Q: What does PBE+SOC give for cubic titanium orthosilicate (F4̄3m) (under an applied pressure of 5 GPa)?
A: The effective mass of electrons is 3.50 mₑ.

Q: What does PBEsol give for a sheet of ordered In₀.₅Ga₀.₅Te?
A: The lowest ω_opt(Γ) (< 0 if imaginary) is 35.98 cm⁻¹.

As measured, unstrained ZrO2 (tetragonal, P42/nmc) has a band gap of 5.8 eV.
Q: What does HSE06@PBE give for tetragonal zirconia (P4₂/nmc) (+1% [100] uniaxial strain)?
A: The computed band-gap energy is 6.05 eV.

Q: What does PBE give for hexagonal ordered Ge₁.₅Si₁.₅N₄ (P6̄) (+2% [0001] uniaxial strain, lateral dimensions fixed)?
A: The strain energy Es is 5.864 meV/atom and the uniaxial stress σ (positive in tension) is 8.514 GPa.

In experiments on Cu5Y (P6/mmm), the volume is 14.81 Å³/atom (diffraction).
Q: What does PET-OMAD-S (machine-learned potential) give for CaCu5-type Cu₅Y?
A: The atomic volume is 14.3 Å³/atom.

Task: estimate the PET-MAD-S 1.6 (machine-learned potential) result for trigonal CHfMo (P31m).
Answer: K0 222 GPa

Task: estimate the PBE+U result for orthorhombic Hf₂O₁₃Pb₄V₂ (Imm2).
Answer: atomic volume 14.1 Å³/atom

Q: What does PBE+U give for rhombohedral NiO₃Zr (R3̄)?
A: The atomic volume is 11.7 Å³/atom.

Task: estimate the SevenNet-0 (machine-learned potential) result for trigonal Hg₆S₂SeTe₃ (P31m).
Answer: atomic volume 32.6 Å³/atom

Q: What does r²SCAN give for LaSO (Cmce) (remark: doubtful)?
A: The hole effective mass (harmonic mean over directions) is 0.914 mₑ.

Q: What does PBE give for VSnSSe3 (Pm)?
A: The net spin moment is 0.14 μ_B/atom.

Task: estimate the PBEsol result for orthorhombic B₂FeNi (Pmc2₁).
Answer: lattice parameter along the a axis 3.039 angstrom, b 3.901 angstrom, c-axis lattice parameter 5.179 angstrom, volumetric mass density 7.364 g/cm3, mean nearest-neighbour (NN) spacing 1.950 angstrom and shortest Ni–neighbor distance in the first coordination shell 2.070 angstrom

When ScN (Fm-3m) is measured, the volume is 10.94 Å³/atom (diffraction).
Q: What does r²SCAN give for h-scandium nitride?
A: The atomic volume is 13.4 Å³/atom.

Task: estimate the PBEsol result for monoclinic AlAuMn₃O₈ (Cm).
Answer: density of states within about 0.4 eV of the Fermi energy 0.326 states/eV per atom, degree of spin polarisation around EF -15.75 % and max. atomic spin moment ms 2.713 μB

Q: What does PBE give for Pr3FeGeSi (Pnma) (remark: 4f levels left out)?
A: The computed E_CBM − E_VBM over the mesh k-points only (may exceed the true Eg, taken as 0 if below 0.1 eV) is 0.00 eV.

Q: What does PBE give for monoclinic Ge₂N₄Si (P2₁/m) ([001]–[010] shear strain: +3%)?
A: The mean nearest-neighbour (NN) spacing is 1.788 angstrom, the shortest N–neighbor distance in the first coordination shell is 1.740 angstrom and the largest N–ligand distance in the first coordination shell is 1.871 angstrom.